Computed values

1. PtS (P42/mmc): PBE+D3 cell volume per atom 18 Å^3/atom [observed: volume = 18.36 Å³/atom (diffraction)]
2. B2 cesium iodide: vdW-DF-cx cell volume per atom 46 Å^3/atom [observed: volume = 47.62 Å³/atom (diffraction)]
3. Ba1 In2 La2 S7 (Pbam): HSE06+D3 cell volume per atom 23 Å^3/atom
4. RuB2-type osmium diboride: PBE0 cell volume per atom 9 Å^3/atom [observed: volume = 9.18 Å³/atom (diffraction)]
5. CrC₆O₆ (chromium hexacarbonyl) (Pnma): PBE+U cell volume per atom 20 Å^3/atom [observed: volume = 14.88 Å³/atom (11 K, diffraction)]
6. double perovskite Ba₂YbTaO₆: r2SCAN+D3 cell volume per atom 15 Å^3/atom [observed: volume = 14.77 Å³/atom (diffraction)]
7. GdIn3 (Pm-3m): r2SCAN cell volume per atom 25 Å^3/atom
8. Mn3 S12 Sb4 Sm2 (C2/m): HSE06 cell volume per atom 22 Å^3/atom [observed: volume = 22.05 Å³/atom (293 K, diffraction)]
9. D023 hafnium trialuminide: BLYP cell volume per atom 18 Å^3/atom
10. macedonite (lead titanate): r2SCAN cell volume per atom 13 Å^3/atom [observed: volume = 12.68 Å³/atom (298 K, diffraction)]
11. IrAs3 (Im-3): r2SCANh cell volume per atom 19 Å^3/atom [observed: volume = 18.97 Å³/atom (diffraction)]
12. In1 Na1 O6 Te2 (Pbca): optB86b-vdW cell volume per atom 15 Å^3/atom [observed: volume = 14.96 Å³/atom (298 K, diffraction)]
13. gamma-indium monoselenide (R3m): MS2 cell volume per atom 31 Å^3/atom
14. Cs3As (P63cm): revTPSS cell volume per atom 48 Å^3/atom [observed: volume = 46.77 Å³/atom (293 K, diffraction)]
15. Sr2Co2O5 (Ima2): HSE06+D3 cell volume per atom 13 Å^3/atom [observed: volume = 13.36 Å³/atom (diffraction)]
16. O5 S2 Sm2 Ti2 (I4/mmm): LAK cell volume per atom 16 Å^3/atom [observed: volume = 15.22 Å³/atom (diffraction)]